Calculated properties

When IrSrGe3 (#107) is calculated with DFT-LDA, the cell volume per atom is 19.4 A^3/atom.
When Al3InSb2Bi2 (#42) is calculated with DFT-LDA (remark: doubtful: it includes the strain energy of another functional's geometry), the excess enthalpy over a mechanical mixture of P-4m2 In2SbBi and P-4m2 Al2SbBi is 2.456 meV per atom.
When TiSnO3 (#11) is calculated with TASK, the calculated band gap is 2.71 eV. In experiments on TiSnO3 (R-3), the band gap is 1.82 eV (powder, diffuse reflectance).
We ran hybrid DFT (HSE06) on rhombohedral GeTe ((10-10) biaxial strain, ε = -2.4%) and found that its calculated band gap is 0.61 eV. Experiment gives unstrained GeTe (R3m) an optical gap of 0.8 eV (crystalline, approximate absorption edge, probably Burstein-shifted above the true gap).
When NbAlO4 (#30) (uniaxially strained by +0.8% along [100]) is calculated with DFT (r2SCAN), the cell volume per atom is 10.1 A^3/atom.
When TaCoRh (C2/m) (-1.5% biaxial strain in the (001) plane, other dimensions held) is calculated with DFT (r2SCAN), the density of states within about 0.2 eV of the Fermi energy is 0.673 states/eV per atom, the strain energy Es is 12.37 meV per atom and the direction-averaged in-plane stress σip (positive for tension) is -10.02 GPa.
We ran DD-RSH-CAM on zinc-blende ZnSe (#216) (under uniaxial strain of +2.25% in the [110] direction, other dimensions fixed) and found that its calculated Eg^dir is 2.808 eV. Measurements on unstrained ZnSe (F-43m) find a band gap of 2.67 eV (300 K, direct).
We ran SevenNet-0 (machine-learned potential) on Ga2CoFe3Cr2C2 (#69) and found that its bulk modulus B is 185 GPa.
We ran HSE06+BSE on MgAs2O6 (#162) (under uniaxial strain of -2.4% in the [11-20] direction, other dimensions fixed) and found that its n at 589 nm including e–h interaction is 1.897.
We ran DFT (PBEsol) on Bi4Se3O4 (#38) and found that its lowest ω_opt(Γ) (< 0 if imaginary) is 37.33 cm-1.
We ran BLYP on TaRuSi (Cmcm) (remark: doubtful: it includes the strain energy of another functional's geometry) and found that its E_f is -0.31 eV/atom.
When AlAsS4 (#82) is calculated with PET-OMAD-S+D3(BJ) (machine-learned potential) (remark: doubtful: it relaxed to a cell whose proportions differ from the given one's by over 8%), the E_f is -0.48 eV/atom.